Simulation summary

| crystal | space group | case | method | calculated E_gap [eV] | experiment |
|---|---|---|---|---|---|
| wolframite-type ScTaO4 | P2/c | -3% uniaxial strain along [010] | HSE12s+SOC | 6.17 | - |
| PbIn2ZnCl6 | R3, No. 146 | - | HSE06 | 3.54 | - |
| LaAsO4 | I41/a, No. 88 | - | DD-RSH-CAM | 8.13 | - |
| Cd7S4TeSe2 | Cm, No. 8 | - | HSE06 | 1.25 | - |
| BeZn3S4 | P-43m | - | DD-RSH-CAM | 4.68 | - |
| PtSnTe3S | P3m1 | - | HSE06+D3(BJ) | 0.00 | - |
| InBa2PO6 | Fm-3m, No. 225 | (001) plane strained biaxially by +1.5% | HSE06 | 2.09 | - |
| MgCdSe2 | Pmc21 | - | MGGAC | 2.92 | - |
| Mo2W | P4/nmm, No. 129 | at the lattice parameters of TaMo2 | HSE06 | 0.00 | - |
| zinc blende AlN | - | +1.5% strain along the [111] axis, no transverse cell relaxation | GW (G0W0 from HSE06) | 5.28 | unstrained AlN (zincblende, F-43m): band gap = 5.34 eV |
| Cu2VTeS3 | Cm | +1.5% biaxial strain in the (001) plane, other dimensions held | HISS+SOC | 0.00 | - |
| NbW2C2Si | Amm2, No. 38 | - | HSEsol+SOC | 0.00 | - |
| MoNi6Al | P4/mmm | - | HISS | 0.00 | - |
| AlGa3P4 | P-4m2, No. 115 | at the lattice parameters of Ga3AlAs4 | N12 | 1.45 | - |
| NaYO2 | P63/mmc | -2% uniaxial strain along [11-20] | r2SCAN+SOC | 4.75 | - |
| RbCsBr2 | P-6m2, No. 187 | - | DD-PBE0 | 6.99 | - |
| SnPdSeS2 | C2/m, No. 12 | - | rVV10 | 0.71 | - |
| Mg2NH | R-3m, No. 166 | - | HSE12 | 3.56 | - |
| Mg4Te3Se | P63mc, No. 186 | - | evGW@r2SCAN | 3.87 | - |
| Sn2Hg3Se4Te | R3m, No. 160 | - | r2SCAN | 0.00 | - |
| Zr2ZnAl3 | P63/mmc | - | HSE06 | 0.00 | - |
| HgInPSe | R3m | - | HSE06 | 0.64 | - |
| Lu4Ba3O9 | R3, No. 146 | - | DD-r2SCANH | 6.05 | band gap = 5.64 eV (powder, diffuse reflectance) |
| B19 PdTi | Pmma, No. 51 | (100) plane strained biaxially by +1.2% | HSE12 | 0.00 | - |
| Ga2AlP2N | Cm | - | evGW@r2SCAN | 1.68 | - |
| hexagonal CrSi2 | - | pressure: 15 GPa | LC-ωPBE | 5.90 | CrSi2 (C40, P6222) at ambient pressure: band gap = 0.35 eV (thermal gap, resistivity and Hall effect) |
| Heusler SnRu2Ti | Fm-3m, No. 225 | - | HSE06 | 0.67 | - |
| ZnMg3O4 | Pmm2, No. 25 | - | HSE06 | 3.58 | - |
| PtPdIn | C2/m | +5.4% shear strain between [010] and [001] | HISS | 0.00 | - |
| Co2LiSn | Fm-3m | on the lattice of Co2FeSn | PBEsol+DMFT | 0.00 | - |
| PbGe2 | C2/m, No. 12 | - | vdW-DF-cx | 0.00 | - |
| Ca6Se3O2 | C2/m, No. 12 | - | HSE06 | 0.68 | - |